DFT results

At the HISS+SOC level, monoclinic Li<sub>3</sub>Ag<sub>2</sub>AuF<sub>6</sub> (space group C2/m, no. 12) shows a θ<sub>D</sub> from elastic constants of 240.7 K.
According to r²SCAN, monoclinic BaPb<sub>4</sub>SnS<sub>6</sub> (space group C2/m, no. 12) has an electron band mass of 0.22 m_e.
At the optB86b-vdW level, hexagonal ZrVN<sub>2</sub> (space group P-6, no. 174) shows a density of states N(E) averaged over approximately E<sub>F</sub> ± 0.4 eV of 0.480 states/eV per atom.
According to vdW-DF3-opt2, orthorhombic CsAuZnTe<sub>2</sub> (space group Cmme, no. 67) has a mean atomic volume of 33.9 Å³/atom.
At the PBEsol level, tetragonal Ta<sub>2</sub>Pd<sub>3</sub>Ru<sub>3</sub>Si<sub>4</sub> (space group I4/mmm, no. 139) shows a mean atomic volume of 13.8 Å³/atom.
At the PBEsol level, rhombohedral ordered Ga<sub>0.75</sub>Al<sub>0.25</sub>As<sub>0.75</sub>Sb<sub>0.25</sub> (space group R3m, no. 160) shows a formation energy per atom of -0.26 eV atom⁻¹.
At the HSE06 level, orthorhombic Li<sub>2</sub>GeSe<sub>2</sub>Te (space group Imm2, no. 44) shows a calculated direct band gap of 2.040 eV and a hole effective mass (harmonic mean over directions) of 0.486 m_e.
At the PBEsol level, rhombohedral Ca<sub>2</sub>ScIO<sub>6</sub> (space group R3, no. 146) shows a mean atomic volume of 13.1 Å³/atom.
At the HISS level, rhombohedral Y<sub>6</sub>NbO<sub>12</sub> (space group R-3, no. 148) shows a calculated energy gap of 0.00 eV.
At the SCAN level, SrAgZnSi2 (space group I-4m2) shows a formation energy per atom of -0.33 eV atom⁻¹.
According to PBEsol, monoclinic ordered Pd<sub>2</sub>In<sub>0.5</sub>Ga<sub>0.5</sub>Al<sub>2</sub> (space group C2/m, no. 12) has a frequency of the lowest Γ-point optical mode (negative values denote imaginary frequencies) of 56.68 cm^-1.
According to PET-OMat-S (machine-learned potential), monoclinic MnFeAuC (space group P2/m, no. 10) has a mean atomic volume of 11.8 Å³/atom.
According to r²SCAN, trigonal GeSi<sub>2</sub> (space group P-3m1, no. 164) (at 0.5 GPa) has a frequency of the lowest Γ-point optical mode (negative values denote imaginary frequencies) of 79.60 cm^-1, a mean κ<sub>lat</sub> (T = 300 K) of 81.58 W/(m·K), a phonon thermal conductivity perpendicular to the c-axis at 300 K of 88.44 W/(m·K), a κ<sub>L</sub> along the c axis at 300 K of 67.86 W/(m·K) and a direction-averaged lattice contribution to the thermal conductivity at 300 K with every element isotopically pure of 94.58 W/(m·K).
At the GAM level, orthorhombic ScCu<sub>2</sub>Au<sub>2</sub>Sn (space group Imm2, no. 44) shows a mean atomic volume of 18.2 Å³/atom.
At the LDA level, 2H-Si<sub>0.5</sub>Ge<sub>0.5</sub> shows a frequency of the lowest Γ-point optical mode (negative values denote imaginary frequencies) of 66.74 cm^-1.
According to HSE06, AgCuSb (space group F-43m) (-4.5% biaxial strain in the (001) plane, other dimensions held) has a frequency of the lowest Γ-point optical mode (negative values denote imaginary frequencies) of 118.0 cm^-1.
At the HSE06 level, tetragonal BaNa<sub>2</sub>Y (space group P4/mmm, no. 123) (remark: doubtful: it relaxed to a cell whose proportions differ from the given one's by over 8%) shows a frequency of the lowest Γ-point optical mode (negative values denote imaginary frequencies) of 43.17 cm^-1.
According to MGGAC, orthorhombic IrB (space group Immm, no. 71) has a density of states N(E) averaged over approximately E<sub>F</sub> ± 0.2 eV of 0.343 states/eV per atom and a mean Fermi velocity ⟨v<sub>F</sub>⟩ of 5.490 10⁵ m/s.
Experiment gives unstrained YbCo2 (Fd-3m) a volume of 15.04 Å³/atom (diffraction). At the SOGGA level, cubic Laves phase YbCo<sub>2</sub> (+3% biaxial strain in the (001) plane) shows a mean atomic volume of 13.8 Å³/atom.
At the r²SCAN level, rhombohedral La<sub>2</sub>Al<sub>2</sub>S (space group R-3m, no. 166) shows a c-axis resistivity scaling figure of merit (ρ<sub>0λ</sub>) of 30.02 10⁻¹⁶ Ω m².
At the PET-OMAD-S (machine-learned potential) level, rhombohedral ordered Mg<sub>0.5</sub>Hg<sub>0.5</sub>Se<sub>0.5</sub>Te<sub>0.5</sub> (space group R3m, no. 160) (remark: without LO-TO splitting) shows an ω<sub>max</sub>(Γ) of 243 cm^-1.
According to RPA@r²SCAN, SrAg2Al3 (space group P6/mmm) has a formation energy per atom of -0.28 eV atom⁻¹.
According to PBEsol, tetragonal ordered Sr<sub>0.5</sub>Ca<sub>0.5</sub>NbNO<sub>2</sub> (space group I4mm, no. 107) (remark: doubtful: the cell and its end members may not have kept one structure) has a mixing energy relative to SrNbNO<sub>2</sub> and CaNbNO<sub>2</sub> in the P4mm structure of 2.211 meV/atom.
According to r²SCAN+D3(BJ)-ATM, tetragonal LaAuAgGe<sub>2</sub> (space group I-4m2, no. 119) has a mean atomic volume of 20.6 Å³/atom.
According to HSE06, WZr2TiN4 (space group Pmm2) has a density of states N(E) averaged over approximately E<sub>F</sub> ± 0.2 eV of 0.288 states/eV per atom.
At the PBEsol level, monoclinic Rb<sub>2</sub>AcLaSe<sub>4</sub> (space group P2/m, no. 10) (on the lattice of K2AcLaSe4) (remark: without LO-TO splitting) shows an ω<sub>max</sub>(Γ) of 159 cm^-1.
According to HSE06+BSE, cubic Cs<sub>2</sub>LuAgBr<sub>6</sub> (space group Fm-3m, no. 225) (remark: doubtful) has a lowest direct exciton binding energy of 0.756 eV and an index of refraction at 589 nm (excitons included) of 2.015.
According to PET-OMat-S (machine-learned potential), HfMoTi2Si4 (space group Pm) has a bulk modulus B<sub>0</sub> of 160 GPa.
According to r²SCAN, monoclinic ordered Al<sub>0.6</sub>Ga<sub>0.4</sub>Sb<sub>0.4</sub>As<sub>0.6</sub> (space group Cm, no. 8) (-1% biaxial strain in the (001) plane) has a calculated direct band gap of 1.370 eV.
At the r²SCAN level, LaYPt2 (space group Amm2) shows a formation energy per atom of -1.30 eV atom⁻¹.
At the PET-OMAD-S (machine-learned potential) level, tetragonal KNaCdSe<sub>2</sub> (space group I-4m2, no. 119) shows a G<sub>Hill</sub> of 5.68 GPa, a VRH Young's modulus of 15.62 GPa, a C11 of 47.53 GPa, a C12 of 10.07 GPa, a C13 of 9.68 GPa and a C33 of 35.72 GPa.
At the r²SCAN+rVV10 level, rhombohedral Bi<sub>2</sub>ScAlO<sub>6</sub> (space group R-3, no. 148) shows a mean atomic volume of 12.1 Å³/atom.